First-principles data

With QSGW, we obtain for AgClKRbSe (space group Cmc2₁) an Eg^dir (QSGW) of 2.60 eV.
With QSGW, we obtain for Al₃Cu₃Hg₂Te₈ (space group P4̄) an Eg^dir (QSGW) of 1.71 eV.
With QSGW, we obtain for Al₂S₂Si (space group P3̄m1) an Eg^dir (QSGW) of 2.78 eV.
As measured, GaSb (P63mc) has a band gap of 0.84 eV (nanostructure, monochromated valence EELS onset). Calculations on wurtzite GaSb with QSGW yield an Eg^dir (QSGW) of 0.98 eV.
With QSGW, we obtain for Ruddlesden-Popper Ba₂O₄Pb an Eg^dir (QSGW) of 4.75 eV.
Calculations on AgCsHfSe₃ (space group P2₁/m) with QSGW yield an Eg^dir (QSGW) of 2.08 eV.
Calculations on Sr3SnSeS3 (space group R3m) with QSGW yield an Eg^dir (QSGW) of 2.57 eV.
With QSGW, we obtain for F₃H₂NZn₂ (space group P2₁/m) an Eg^dir (QSGW) of 8.18 eV.